{"compound": "titanium nitride (Ti₆N)", "space_group": "P3̄1m, no. 162", "system": "+1.5% biaxial strain in the (0001) plane, other dimensions held", "method": "GGA-PBEsol", "remark": "without LO-TO splitting", "highest phonon wavenumber at q = 0 (without LO–TO splitting) [cm-1]": 560}
{"compound": "Ta-Au compound TaAu₅", "space_group": "C2/m, no. 12", "system": "+3% biaxial strain in the (001) plane", "method": "r²SCAN", "remark": "without LO-TO splitting", "highest phonon wavenumber at q = 0 (without LO–TO splitting) [cm-1]": 149}
{"compound": "AlB2-type VB₂", "space_group": "P6/mmm, no. 191", "system": "+1.5% shear strain between [0001] and [1-100]", "method": "GGA-PBEsol", "remark": "without LO-TO splitting", "highest phonon wavenumber at q = 0 (without LO–TO splitting) [cm-1]": 945}
{"compound": "wurtzite CdSe", "space_group": "P63mc", "method": "GGA-PBEsol", "remark": "without LO-TO splitting", "highest phonon wavenumber at q = 0 (without LO–TO splitting) [cm-1]": 185}
{"compound": "AlNbO4", "space_group": "P2/c", "system": "+1% biaxial strain in the (100) plane", "method": "r²SCAN", "remark": "without LO-TO splitting", "highest phonon wavenumber at q = 0 (without LO–TO splitting) [cm-1]": 843}
{"compound": "zinc mercury sulfide (ZnHg₃S₄)", "space_group": "Amm2, no. 38", "system": "on the lattice of ZnHg3Se4", "method": "Stillinger-Weber (force field)", "remark": "without LO-TO splitting", "highest phonon wavenumber at q = 0 (without LO–TO splitting) [cm-1]": 448}
{"compound": "In1 Sb3 Se1 Te5", "space_group": "R3m, no. 160", "system": "on the lattice of BiSb3SeTe5", "method": "rVV10", "remark": "without LO-TO splitting", "highest phonon wavenumber at q = 0 (without LO–TO splitting) [cm-1]": 159}
{"compound": "scheelite-type BaMoO4", "space_group": "I41/a", "system": "+0.8% uniaxial strain along [100]", "method": "r²SCAN", "remark": "without LO-TO splitting", "highest phonon wavenumber at q = 0 (without LO–TO splitting) [cm-1]": 907, "experimental value": "unstrained BaMoO4 (I41/a): highest zone-centre phonon = 892 cm⁻¹ (spontaneous Raman)"}